{"compound": "Fe6CoNi", "space_group": "Amm2", "system": "+1% biaxial strain in the (001) plane", "method": "DFT-PBEsol", "remark": "doubtful", "energy relative to the unstrained cell [meV/atom]": 2.169}
{"compound": "Ga5Al3P4As4", "space_group": "No. 8", "method": "SevenNet-l3i5+D3(BJ) (machine-learned potential)", "elastic Debye temperature [K]": 346.2}
{"compound": "cobalt silicide (CoSi2)", "space_group": "No. 123", "method": "DFT-PBEsol", "remark": "without LO-TO splitting", "highest zone-center phonon [cm⁻¹]": 520}
{"compound": "Na2NbSbO6", "space_group": "No. 148", "method": "DFT-PBE", "formation energy [eV per atom]": -2.1}
{"compound": "FeSi-type RuSi", "space_group": "No. 198", "method": "HSE06@PBE", "computed smallest direct gap [eV]": 0.474, "expt.": "band gap = 0.31 eV (activated resistivity)"}
{"compound": "TlAlPAs", "space_group": "P3m1", "system": "on the lattice of InAlPAs", "method": "PET-OMAD-S (machine-learned potential)", "remark": "without LO-TO splitting", "highest zone-center phonon [cm⁻¹]": 388}
{"compound": "Heusler LiAg2In", "space_group": "No. 225", "method": "MACE-MPA-0 (machine-learned potential)", "volume [Å³ per atom]": 18, "expt.": "volume = 17.72 Å³/atom (diffraction)"}
{"compound": "indium gallium selenide (InGaSe2)", "space_group": "No. 160", "method": "GW (G0W0 from PBE)", "computed smallest direct gap [eV]": 1.110}
{"compound": "titanium niobium carbide (Ti4Nb4C5)", "space_group": "No. 8", "system": "+3.6% (001) biaxial strain", "method": "DFT-PBEsol", "density of states within about 0.4 eV of the Fermi level [states/eV per atom]": 0.485, "energy relative to the unstrained cell [meV/atom]": 34.81, "mean in-plane stress, positive in tension [GPa]": 11.95}
{"compound": "CsCl-type RhAl", "system": "3 GPa", "method": "DFT-PBE", "remark": "without LO-TO splitting", "highest zone-center phonon [cm⁻¹]": 287}
{"compound": "sodium beryllium oxide (Na2Be2O3)", "space_group": "No. 14", "system": "sheared by +1.12% between the [001] and [010] axes", "method": "DFT (r2SCAN)", "energy relative to the unstrained cell [meV/atom]": 0.311, "shear stress [GPa]": 0.997}
{"compound": "Ga2PAs", "space_group": "C2", "method": "GFN1-xTB (tight binding)", "volume [Å³ per atom]": 23}